Simulation summary

TaNbWRu (F-43m), (110) surface, 9.0 Å film by TASK => E_vac − EF 4.27 eV
Li6TaNb4VCo6Al6 (P1) by SG4 => GH 86.13 GPa, E_VRH 213.6 GPa, maximum zone-centre phonon frequency ω_max of the modelled cell 538.4 1/cm, VRH Poisson's ratio 0.240, longitudinal sound speed in the polycrystalline material 6.393 km s⁻¹, polycrystalline transverse sound velocity 3.741 km s⁻¹
AuCu2I2Br2 (Cmm2) by PET-OMat-S (machine-learned potential) => volume per atom 30.3 Å^3/atom
AgIn6Bi (P4/mmm) by r²SCAN => volume per atom 25.9 Å^3/atom
ZrNbMo (Imma), W_{Mo}, 25% W doping by TM => near-Fermi-level density of states (DOS, window half-width ≈ 0.4 eV) 1.092 states/eV per atom
ZrTiFe2Ir2Al2 (P-4m2) by evGW0@r²SCAN => computed largest gap near EF 0.900 eV, computed E_gap (HOMO-LUMO) 0.900 eV
Ba3Ta2O7 (I4/mmm) by HSE => near-Fermi-level density of states (DOS, window half-width ≈ 0.4 eV) 0.216 states/eV per atom
HfZrCS (R3m), (11-20) facet, t_film = 8.4 Å by HISS => computed energy band gap 0.00 eV
La2YIn3Se4S2 (P-1) by HSE => formation energy from the elements -1.53 eV/atom
Ta2Se (P4/nmm), Ir_{Ta} (13-fold site), 1 out of 16 by HSE06+D3(BJ) => near-Fermi-level density of states (DOS, window half-width ≈ 0.4 eV) 0.408 states/eV per atom
Sc4ZrN4 (I4/m), V_{Sc}×, 36-atom host supercell by BEEF-vdW => near-Fermi-level density of states (DOS, window half-width ≈ 0.4 eV) 0.317 states/eV per atom
Nb8RuAl3C4 (Imm2), Ru_{i}×, 32-atom host supercell by rMS-RPBEl => near-Fermi-level density of states (DOS, window half-width ≈ 0.4 eV) 0.459 states/eV per atom
ullmannite nickel antimony sulfide, (001) facet, t_film = 5.9 Å by DFT-LDA => computed energy band gap 0.00 eV; vs measured: bulk NiSbS (P213): band gap 0 eV (metallic, no gap)
Ca2FeIrO6 (C2/m) by r²SCAN (remark: not the ground state; doubtful) => near-Fermi-level density of states (DOS, window half-width ≈ 0.4 eV) 0.271 states/eV per atom, spin polarisation of the electronic states near the Fermi level -61.65 %
Sr6NiPt (P312) by r²SCAN => formation energy from the elements -0.27 eV/atom
CdAl2SnO6 (R3), V_{Sn}×, 40-atom host supercell by DFT-LDA => total spin moment ms of the cell 4 μB, maximum atom-resolved spin moment 0.337 μB
Pb2HgS2I2 (C2/m), (010) facet, t_film = 8.9 Å by HSE => VBM depth below vacuum 6.22 eV
Heusler MnCo2Si (Fm-3m), Ti_{Co}, 1 out of 16 by r²SCAN => near-Fermi-level density of states (DOS, window half-width ≈ 0.4 eV) 0.309 states/eV per atom, spin polarisation of the electronic states near the Fermi level 52.30 %, total spin moment ms of the cell 41 μB, maximum atom-resolved spin moment 3.274 μB
MgCd3SeTe3 (R3m), Cd_{i}×, 32-atom supercell, referenced to the pure elements by HSE (remark: doubtful: it includes the strain energy of another functional's geometry) => defect formation energy 2.33 eV
SnGeO4 (Cmmm) by HSE => lattice parameter a 6.423 Å, b 6.540 Å, unit-cell edge length c 3.037 Å, ρ 6.648 g/cm3, mean nearest-neighbour (NN) spacing 1.919 Å, Sn–neighbour distance averaged over the 6 closest atoms 2.040 Å
Ca2SF2, (11-20) film, about 10 Å thick (on the ordered crystal's own axes), with Zn for the outermost Ca by r²SCAN => electron affinity (EA) 3.65 eV
zinc telluride, Hf_{Zn}, 25% Hf doping by HSE (remark: doubtful: the k-mesh, or the interpolation on it, may be too coarse) => computed largest gap near EF 2.065 eV, total spin moment ms of the cell 0.250 μB, maximum atom-resolved spin moment 0.024 μB; vs measured: undoped ZnTe (cubic, F-43m): band gap 2.28 eV (300 K, direct)
TiGaAl (I41/amd), V_{Al}×, 24-atom host supercell by DFT-LDA => near-Fermi-level density of states (DOS, window half-width ≈ 0.4 eV) 0.516 states/eV per atom
Sc4Rh3Cu (P4/mmm), (110) facet, t_film = 4.5 Å by GGA-PBEsol => E_vac − EF 3.66 eV